DFT results

DFT (PBE) gives AlB2-type TiB2 (P6/mmm) ([1-100] axis strained by +2.4%, remaining dimensions unchanged) a near-Fermi-level density of states (DOS, window half-width ≈ 0.2 eV) of 0.124 states/eV per atom.
DFT (PBEsol) gives RuWHfC (P-6m2) a near-Fermi-level density of states (DOS, window half-width ≈ 0.2 eV) of 0.475 states/eV per atom, a Voigt–Reuss–Hill shear modulus of 120.6 GPa, a polycrystalline Young's modulus (Hill) of 314.2 GPa, an elastic stiffness c11 of 434.9 GPa, an elastic stiffness c12 of 170.5 GPa and an elastic stiffness c13 of 167.7 GPa.
DFT (r2SCAN) gives Nb a near-Fermi-level density of states (DOS, window half-width ≈ 0.2 eV) of 1.454 states/eV per atom, a Fermi velocity averaged over the Fermi surface of 5.848 10⁵ m/s, a polarization-averaged intraband plasma energy of 9.261 eV and a directionally averaged resistivity–mean free path product of 3.966 10⁻¹⁶ Ω m². Experimentally, it has a plasma energy of 7.91 eV (from infrared Drude fit, optical) and a product of resistivity and mean free path of 3.72 10⁻¹⁶ Ω m² (the material constant of Mayadas et al.).
DFT (PBE) gives Ge (remark: doubtful) a near-Fermi-level density of states (DOS, window half-width ≈ 0.2 eV) of 0.014 states/eV per atom.
revPBE gives TiWHfC3 (P3m1) a near-Fermi-level density of states (DOS, window half-width ≈ 0.2 eV) of 0.257 states/eV per atom.
AM05 gives cubic TiH2 a near-Fermi-level density of states (DOS, window half-width ≈ 0.2 eV) of 0.566 states/eV per atom, a Fermi velocity averaged over the Fermi surface of 1.945 10⁵ m/s, a polarization-averaged intraband plasma energy of 2.935 eV and a directionally averaged resistivity–mean free path product of 10.79 10⁻¹⁶ Ω m².
DFT (PBEsol) predicts that AlCo (P213) has a near-Fermi-level density of states (DOS, window half-width ≈ 0.2 eV) of 0.780 states/eV per atom.
DFT (PBE) predicts that Hf2VN3 (I4/mmm) has a near-Fermi-level density of states (DOS, window half-width ≈ 0.2 eV) of 0.449 states/eV per atom, a degree of spin polarisation around EF of 23.92 % and a highest spin moment of any atom of 1.191 μB.